{"formula": "CuWO4", "sg": "P-1", "case": "+0.5% uniaxial strain along [010]", "xc": "PBE", "highest spin moment of any atom [μ_B]": 0.610, "elastic strain energy [meV per atom]": 0.106, "uniaxial stress σ (positive in tension) [GPa]": 0.689, "experimental value": "unstrained CuWO4 (triclinic cuproscheelite, P-1): ordered moment = 0.67 μB (for Cu)"}
{"formula": "monoclinic NiPd2PtSi4", "sg": "Pm", "xc": "MACE-MPA-0 (machine-learned potential)", "cell volume per atom [Å³/atom]": 14.2}
{"formula": "trigonal Fe8Mo3Ti", "sg": "P3m1", "case": "uniaxially strained by -1.5% along [0001], zero transverse strain", "xc": "LDA", "avg. NN distance rNN [Å]": 2.373, "minimum distance from Mo to its nearest neighbors [Å]": 2.651, "distance from Mo to its farthest first-shell neighbor [Å]": 2.832}
{"formula": "Bi2InSbTe6", "case": "isolated sheet, +0.5% in-plane biaxial strain", "xc": "HSE06", "calculated smallest direct gap [eV]": 1.251}
{"formula": "orthorhombic F2HfI2", "sg": "Cmmm", "case": "0.5 GPa", "xc": "LDA", "calculated band gap [eV]": 1.13}
{"formula": "hexagonal InMo3S3", "sg": "P63/m", "xc": "LDA", "theoretical density [g/cm^3]": 6.412, "avg. NN distance rNN [Å]": 2.531, "a-axis length [Å]": 8.229, "c [Å]": 4.406, "S-site bond length averaged over the 4 nearest neighbours [Å]": 2.494}
{"formula": "monoclinic Cd2InO6V", "sg": "C2/m", "xc": "PBEsol", "remark": "without LO-TO splitting", "maximum zone-center phonon frequency (no LO-TO splitting) [cm-1]": 730}
{"formula": "YInN2", "sg": "P4/nmm", "case": "+0.8% uniaxial strain along [110]", "xc": "PET-MAD-S 1.6+D3(BJ) (machine-learned potential)", "elastic strain energy [meV per atom]": 0.644, "uniaxial stress σ (positive in tension) [GPa]": 1.853}